Calculated properties

At the GW (G₀W₀@r2SCAN) level, monoclinic Ge<sub>6</sub>Se<sub>5</sub>Te in C2/m, #12 (uniaxial ε_[010] = +1%, ε<sub>⊥</sub> = 0) (remark: doubtful: the gap is so narrow that the bands may be crossed or inverted) shows a theoretical E<sub>g</sub>^dir of 0.093 eV.
At the HSE06+D3(BJ) level, rhombohedral GeBi<sub>6</sub>Te<sub>10</sub> in R-3m, #166 shows a theoretical E<sub>g</sub>^dir of 0.955 eV.
According to GW (G₀W₀@r2SCAN), trigonal Hf<sub>3</sub>SnS<sub>5</sub>Se<sub>3</sub> in P3m1, #156 has a theoretical E<sub>g</sub>^dir of 1.937 eV.
At the HSE level, cubic Cs<sub>2</sub>PbHgCl<sub>6</sub> in Fm-3m, #225 (uniaxial [111] strain of -3.6%) shows a theoretical E<sub>g</sub>^dir of 3.165 eV, a m<sub>h</sub>* (harmonic average over directions) of 0.469 m_e, an E<sub>strained</sub> − E<sub>unstrained</sub> of 3.222 meV per atom and a uniaxial stress (+ tensile, − compressive) of -0.788 GPa.
According to GW (G₀W₀@r2SCAN), monoclinic C<sub>2</sub>H<sub>6</sub>Zn in P2<sub>1</sub>/c, #14 (at p = 8 GPa) has a theoretical E<sub>g</sub>^dir of 6.386 eV.
According to HSE, CoAu3C6N6 in P-31m has a theoretical E<sub>g</sub>^dir of 4.386 eV and a m<sub>h</sub>* (harmonic average over directions) of 0.957 m_e.
At the MN12-SX level, trigonal Cd<sub>5</sub>HgSe<sub>3</sub>Te<sub>3</sub> in P3m1, #156 shows a theoretical E<sub>g</sub>^dir of 0.621 eV.
At the PBE0 level, orthorhombic Ca<sub>3</sub>Ti<sub>2</sub>O<sub>7</sub> in Cmc2<sub>1</sub>, #36 (biaxially strained by +1.5% in the (001) plane) shows a theoretical E<sub>g</sub>^dir of 4.712 eV. When unstrained Ca3Ti2O7 (Cmc21) is measured, the band gap is 3.94 eV (single crystal, 300 K, optical absorption).